First-principles data

r²SCAN (on a learned potential's structures, which DFT didn't relax again where its forces were small, with any size correction from that potential's own relaxations) predicts that Sr4CoNbO8 (Cmmm) has an E_m (O vacancy, 3D) of 1.51 eV.
r²SCAN+rVV10 predicts that Sc3InO (Pm-3m) has a shear modulus G of 70 GPa and a modulus of elasticity of 174 GPa.
r2SCAN gives Y4Ga12Al (Im-3m) a ρ of 6.22 g/cm3, a decomposition energy ΔE_d (compound minus competing phases) of 39 meV per atom, an E_coh per atom of 3.70 eV atom⁻¹ and a total DOS at the Fermi energy of 0.42 per eV per atom.
r2SCAN predicts that CoIn12V3O28 (Imm2) (remark: the magnetic order is undecided) has a maximum local magnetic moment of 1.20 μB, a volume magnetization μ_0M of 0.04 T and a ferromagnetic stabilization energy relative to the lowest competing magnetic order of 1 meV per magnetic atom.
scattering in proportion to the density of states in r²SCAN with spin-orbit coupling predicts that Ga2SnTe (I-42d) (temperature: 300, doping: 20) has a Seebeck coefficient α with DOS-proportional scattering at an n-type carrier density of 10²⁰ cm⁻³ and 300 K of -1 μV K⁻¹ and a p-type Seebeck coefficient S (10²⁰ cm⁻³, 300 K, DOS-proportional scattering) of 38 μV K⁻¹.
GW (G0W0@HSE06) gives NOF (P2_12_12_1) (start: HSE06) a computed band gap of 8.22 eV.
r2SCAN predicts that the (210) surface of SrCo7Pd24 (Pm-3m) has a surface formation energy of 1.64 J m-2.
r2SCAN gives defect chalcopyrite CdGa2Se4 (I-4) a shear modulus G of 21 GPa and a modulus of elasticity of 53 GPa.
r²SCAN+rVV10 predicts that Ti3CrCo2 (Cmmm) (remark: 58% if the elements aren't told apart) has an area fraction of the dominant facet family in the Wulff shape of 33 %.
r2SCAN gives Ba9Y2Si6O24 (R-3) a mean atomic volume of 15.8 Å³ per atom.
a Pourbaix diagram (r²SCAN, with tabulated energies of ions and oxides) gives GdLu3S6 (P21/m) (pH: 7) an energy above the Pourbaix hull at pH = 7 and E = 1.23 V of 5.45 eV atom⁻¹, a fraction of non-O, non-H atoms dissolved or released as gas at pH 7 and 1.23 V of 100 % and a Pilling–Bedworth ratio for the O-containing solids formed at pH 7 and 1.23 V of 0.0.
r²SCAN+rVV10, against HSE06's band edges gives interstitial Co in Sn3GeTe4 (R3m) a donor ionization energy of 0.07 eV and a depth ΔE of the deepest defect level from the closer of E_c and E_v of 0.07 eV.
r²SCAN+rVV10 predicts that LaIr2As2 (P4/nmm) has a shear modulus G of 69 GPa and a modulus of elasticity of 182 GPa.
r2SCAN gives La3ZnN(100) (Pnma) a surface formation energy of 0.92 J m-2.
HSE06 predicts that TlYTe4 (P4/nbm) has a p-type Fermi surface complexity factor calculated with the HSE06 hybrid functional of 2.7, a smallest principal hole effective mass (HSE06) of 0.24 m₀, a m_h* in the heaviest direction (HSE06) of 12.17 m₀, a smallest HSE06-calculated vertical energy distance from the hole band to the next band near the VB edge of 0.79 eV, an assured hole Fermi surface complexity factor (HSE06) of 2.7 and an assured DOS mass m_d* for holes from HSE06 of 0.70 m₀.
r2SCAN predicts that CaMgPt2P2 (P-3m1) has a K_0 of 105 GPa.
r²SCAN+rVV10 predicts that TaW7 (Im-3m) has a mean atomic volume of 16.0 Å³ per atom.
r²SCAN+U gives ErV3O9(100) (C2/c) (on: cation) an adsorption energy of H2O at a cation site of -1.04 eV.
r²SCAN+rVV10 predicts that the (10-11) surface of Mg2Ni3Si (R-3m) (no spin) has a workfunction of 3.50 eV.
HSE06 gives SmVO4 (I4_1/amd) (remark: 4f levels left out) a computed band gap of 4.51 eV.
r2SCAN predicts that TiVSiC (P-6m2) (remark: the magnetic order is undecided) has a magnetization M of 0.00 μ_B/atom.
r2SCAN predicts that Pt4Cu3Si (I4/mmm) has a computed band gap of 0.00 eV.
r2SCAN gives calcium ferrite-type CaAl2O4 (Pnma) a computed minimum direct energy gap of 5.47 eV.
r2SCAN predicts that the (201) surface of CaThMn4Ge4 (Cmmm) has a workfunction of 3.77 eV.
r2SCAN predicts that SrGaGe(11-28) (P6_3/mmc) has a surface formation energy of 0.70 J m-2.
RPBE gives hexagonal MgB2 (remark: −0.66 eV and −0.56 eV on other faces) an E_ads(N) from RPBE of -0.20 eV.
r2SCAN gives TiPdGe (Pnma) a formation energy of -0.73 eV atom⁻¹.
r2SCAN predicts that HfTaFe4 (P-3m1) has a magnetization M of 1.32 μ_B/atom.
r2SCAN predicts that TiTa6W5 (P2/m) has a ρ of 16.80 g/cm3, a decomposition energy ΔE_d (compound minus competing phases) of 33 meV per atom, an E_coh per atom of 7.75 eV atom⁻¹ and a total DOS at the Fermi energy of 0.87 per eV per atom.
r2SCAN gives Sc4Ti3O12 (R-3) a K_0 of 198 GPa.
r²SCAN+U gives Ca3NbV12O32 (C2/m) a shear modulus G of 44 GPa and a modulus of elasticity of 112 GPa.
r²SCANh gives Ca8Zn7SnO16 (Cm) a mean atomic volume of 12.3 Å³ per atom.